DFT results

1. LaPr₁₅I₁₆O₈₀ (C2, No. 5): r²SCAN atomic volume 15 Å^3/atom
2. L21 Co₂MnAl: r²SCAN net spin moment 1.0 μ_B/atom [experimental value: saturation moment per atom = 1.018 μB]
3. chalcopyrite CuGaSe₂: r²SCAN density 5.55 g/cm^3, energy relative to competing phases -43 meV atom⁻¹, crystal binding energy relative to isolated atoms 3.52 eV/atom [experimental value: density = 5.57 g/cm³ (chalcopyrite, 298 K), cohesive energy = 3.456 eV per atom (mass spectrometry)]
4. Ta2Ga3Al3 (P-4m2): r²SCAN crystal elongation from the Wulff construction 1.02, flatness of the equilibrium crystal shape 1, surface energy weighted by Wulff facet area fractions 1.68 J m⁻², 5 nm particle formation energy -0.112 eV/atom, sphericity Ψ of the equilibrium particle shape 0.94
5. NaCuO (I4/mmm): r²SCAN computed bandgap 1.7 eV
6. Ta₆S (C2/c, No. 15), (101̄) face: r²SCAN surface formation energy 2.2 J m⁻²
7. Zn₂TiO₄ (P4₃22, No. 95), oxygen on the zinc site (O_{Zn}): the study of a defect (r2SCAN, against HSE06's band edges) defect formation energy at mid-gap under the most favorable growth conditions 4.89 eV
8. ZnTiNb₂O₈ (C2/c, No. 15): r²SCAN density 5.35 g/cm^3, energy relative to competing phases 5 meV atom⁻¹, crystal binding energy relative to isolated atoms 6.29 eV/atom